rhodium silicide (Pnma, orthorhombic) / optB86b-vdW on r2SCAN geometries / enthalpy of formation -0.8 eV per atom [lab value: RhSi (P213): formation enthalpy -122.17 kJ/mol]
titanium disilicide (Cmcm, orthorhombic) / PBEsol on r2SCAN geometries / enthalpy of formation -0.7 eV per atom [lab value: TiSi2 (Fddd): formation enthalpy -171 kJ/mol, or -0.591 eV/atom (solute-solvent drop calorimetry)]